Computed values

[DFT (LDA)] Pd2SnGe in Pmn21: volume = 17.0 A^3/atom
[PET-OMat-S (machine-learned potential)] B27 TiSi: volume = 14.9 A^3/atom
[DFT-PBE] Ta₃Sb in Pm-3n, #223: volume = 18.6 A^3/atom; vs experimental value: volume 18.24 Å³/atom (diffraction)
[DFT-PBE] ScInAlN3 in Imm2: volume = 11.1 A^3/atom
[PET-MAD-S 1.6 (machine-learned potential)] sinoite (Si₂N₂O): volume = 11.9 A^3/atom; vs experimental value: volume 11.70 Å³/atom (diffraction)
[DFT (LDA)] HgCd₃SeSTe₂ in P3m1, #156, 1/1 superlattice: volume = 29.8 A^3/atom
[DFT (LDA)] ZrClF in P6₃/mmc, #194: volume = 21.3 A^3/atom
[DFT (r2SCAN)] Ga₃In₃P₂As₂Sb₂ in Pmn2₁, #31, 2/2 superlattice: volume = 26.6 A^3/atom
[DFT (LDA)] In2GaAs3 in I-4m2: volume = 25.5 A^3/atom
[DFT-PBEsol] AlPtHf₂ in Pmmm, #47: volume = 17.7 A^3/atom
[DFT-PBE] RuTiSrBaO₆ in P4mm, #99, 1/1 superlattice: volume = 12.7 A^3/atom
[DFT (r2SCAN)] A15 Mo3Al in Pm-3n: volume = 15.2 A^3/atom
[DFT-PBEsol] GaAlB₂P₄ in P3m1, #156, 2/2 superlattice: volume = 15.7 A^3/atom
[DFT (r2SCAN)] Mg₂PbHgSe₄ in P3m1, #156, 3/3 superlattice: volume = 30.0 A^3/atom
[SevenNet-0 (machine-learned potential)] In₂SbAs in P3m1, #156, 4/4 superlattice: volume = 33.0 A^3/atom
[DFT-PBEsol] W₂NbTaC₂N₂ in Pm, #6, 2/2 superlattice: volume = 10.5 A^3/atom
[SevenNet-0 (machine-learned potential)] SnC in P6₃mc, #186: volume = 16.4 A^3/atom
[BLYP] NiPtCoMn in Pmmm, #47: volume = 13.4 A^3/atom
[DFT (r2SCAN)] PbSnCSi in Pmm2, #25, 1/1 superlattice: volume = 22.7 A^3/atom
[EAM (force field)] AgAl in Pbcm, #57, 2/2 superlattice: volume = 16.8 A^3/atom; vs experimental value: AgAl (R-3m): volume 17.18 Å³/atom (diffraction)
[DFT-PBE] NbTaY₂O₈ in P-4m2, #115, 2/2 superlattice: volume = 15.0 A^3/atom
[DFT-PBEsol] Al2SbAs in P-4m2, 3 + 3 superlattice: volume = 26.0 A^3/atom
[DFT-PBEsol] GaAlNAs in Pmm2, #25: volume = 16.0 A^3/atom
[PET-MAD-S 1.6 (machine-learned potential)] ZrHfO₄ in I-4m2, #119, 1/1 superlattice: volume = 14.2 A^3/atom
[Stillinger-Weber (force field)] ZnCdTe₂ in P3m1, #156: volume = 31.0 A^3/atom
[LAK] WMoO₆ in R-3m, #166, 2/2 superlattice: volume = 13.9 A^3/atom
[DFT-PBE] AlIn₂As₂Sb in Imm2, #44: volume = 29.7 A^3/atom
[DFT-PBEsol] ZnCdHg2S4 in P3m1, 2 + 2 superlattice: volume = 23.7 A^3/atom
[DFT-PBE] CoNiCu in Imm2: volume = 11.2 A^3/atom
[DFT-PBE] NbTaCTe in Imm2, #44: volume = 16.6 A^3/atom
[MACE-MPA-0 (machine-learned potential)] Ga₂NP in R3m, #160: volume = 16.2 A^3/atom
[SevenNet-0 (machine-learned potential)] GaAlSc₂N₄ in P4/mmm, #123, 3/3 superlattice: volume = 10.4 A^3/atom